First-principles data

scandium ruthenium iron oxide Sc2RuFeO6 [R3] by PET-OMat-S (machine-learned potential) => lowest optical phonon frequency at Γ (imaginary shown as negative) 171.1 1/cm
MgB2H8 [P4_2nm] by MACE-MPA-0 (machine-learned potential) => atomic volume 9.0 Å^3/atom
zirconium mononitride [P6_3/mmc], biaxially strained by +1.6% in the (0001) plane, cell otherwise fixed by DFT-r2SCAN => lowest optical phonon frequency at Γ (imaginary shown as negative) 163.3 1/cm
lithium vanadium oxide LiV2O4 [P2/m] by DFT-PBE => theoretical density 3.965 g cm⁻³, mean NN distance 1.995 Å, lattice parameter a 4.989 Å, cell length b 2.900 Å, c 5.288 Å, conventional-cell β 108.9 °
MnFePtNi intermetallic [P4mm] by DFT-r2SCAN => ΔEf -0.30 eV atom⁻¹
LiIrAl2 intermetallic [Fm-3m] by DFT-PBE => average DOS within approximately ±0.2 eV of the Fermi level 0.395 states/eV per atom, average Fermi velocity 7.729 10⁵ m/s
CuAu-ordered In0.5Ga0.5P by GFN1-xTB (tight binding) => elastic constant C44 42.24 GPa, Voigt-Reuss-Hill Poisson ratio ν_VRH 0.305, Vickers hardness (empirical model) 4.875 GPa, longitudinal sound velocity vl (polycrystalline) 5.206 km/s, S-wave velocity of the polycrystalline material 2.755 km/s, ΘD (elastic) 317.6 K
ZrWMo4N6 [P3m1] by vdW-DF-cx => average DOS within approximately ±0.4 eV of the Fermi level 0.413 states/eV per atom
fluorite-type barium dibromide by DFT-PBEsol => atomic volume 36.5 Å^3/atom; vs measured: BaBr2 (Pnma): volume 33.90 Å³/atom (diffraction)
GaB3N3P [Pmm2] by PBE+D3(BJ) => ΔEf -0.35 eV atom⁻¹
IrAg2NiAl4 intermetallic [Pmm2] by DFT-PBEsol => ΔEf -0.42 eV atom⁻¹
V2HfCN2 [P3m1] by DFT-PBE => theoretical density 8.934 g cm⁻³, mean NN distance 2.121 Å, lattice parameter a 3.055 Å, c 14.73 Å, average of the 6 shortest interatomic distances from the V site 2.114 Å
cadmium hafnium tin oxide Cd4HfSnO8 [P2/m], (010)-plane biaxial strain: -0.5% by DFT-PBE => strain energy per atom 0.616 meV atom⁻¹, mean in-plane stress (negative in compression) -1.257 GPa
PdSn [Pnma], +2% biaxial strain in the (100) plane by DFT-PBE => average DOS within approximately ±0.2 eV of the Fermi level 0.285 states/eV per atom
zirconium nickel silicide Zr7NiSi8 [Pm] by DFT-r2SCAN => average of the 7 shortest interatomic distances from the Zr site 2.787 Å
indium gallium aluminum antimonide InGa2AlSb4 [P1], 56% unlike-species pairs, P1 ordering by DFT-r2SCAN => theoretical density 5.220 g cm⁻³, mean NN distance 2.680 Å, lattice parameter a 8.844 Å, cell length b 9.882 Å, c 9.890 Å
CeNi4Cd intermetallic [F-43m], uniaxial strain ∥ [001]: +1.5% by DFT-PBE => theoretical density 9.053 g cm⁻³, mean NN distance 2.624 Å, minimum distance from Cd to its nearest neighbors 2.926 Å, longest Cd bond length in the first coordination shell 3.074 Å, mean strain normal to the load axis -0.534 %
titanium vanadium oxide TiVO4 [P-42_1m] by DFT-PBE => atomic volume 10.3 Å^3/atom
In2AlAs3 [I-4m2] by DFT-r2SCAN => calculated electronic band gap 0.79 eV
HoCoCd2Ga3 intermetallic [P-4m2] by MACE-MPA-0 (machine-learned potential) => lowest optical phonon frequency at Γ (imaginary shown as negative) 56.17 1/cm
magnesium zinc oxide MgZn2O3 [Cmc2_1], (001)-plane biaxial strain: +1.5% by DFT-PBE (remark: doubtful) => mh* (harmonic average over directions) 0.763 m0
ruthenium nickel silicide RuNiSi4 [P4/mmm] by DFT-PBE => theoretical density 5.283 g cm⁻³, mean NN distance 2.376 Å, lattice parameter a 3.880 Å, c 5.681 Å, average of the 8 shortest interatomic distances from the Ni site 2.361 Å
copper indium aluminum oxide Cu2InAlO4 [Imm2], (100)-plane biaxial strain: -3% by DFT-PBEsol => lattice parameter a 3.148 Å, cell length b 22.07 Å, c 5.256 Å, theoretical density 6.055 g cm⁻³, mean NN distance 1.843 Å, minimum distance from In to its nearest neighbors 2.124 Å
InGa2SbAs2 [P3m1] by MACE-MPA-0 (machine-learned potential) => atomic volume 27.9 Å^3/atom
EuSrSeTe [R3m], uniaxial strain ∥ [0001]: -3% by MACE-MPA-0 (machine-learned potential) => atomic volume 32.7 Å^3/atom
rock-salt TiN [Fm-3m], -1% uniaxial strain along [001] by DFT-PBE => Fermi-level density of states 0.405 states/eV per atom, average Fermi velocity 7.340 10⁵ m/s
Al2BiPO8 [P222] by HSE06@PBE => calculated minimum vertical band gap 3.328 eV
PdAu2In3 intermetallic [R3m], at 8 gigapascals by DFT-PBE => calculated electronic band gap 0.00 eV
Sn2SiGeO8 [Immm] by MACE-MPA-0 (machine-learned potential) => atomic volume 10.7 Å^3/atom
bismuth tantalum chloride BiTaCl8 [P2] by PET-OMat-S+D3(BJ) (machine-learned potential) => bulk modulus 10 GPa
1T-tin(IV) selenide [P-3m1], at 8 gigapascals by PBE+D3(BJ) => relative volume variation -13.93 %
Sc4ZnPb intermetallic [P-6m2] by DFT-PBE => atomic volume 22.6 Å^3/atom